1. orthorhombic PtGe₂ (space group Pnnm, No. 58): r²SCAN average volume per atom 18 Å3/atom; vs measured: volume = 17.39 Å³/atom (diffraction)
2. YTlGeI6 (space group P312): LDA average volume per atom 39 Å3/atom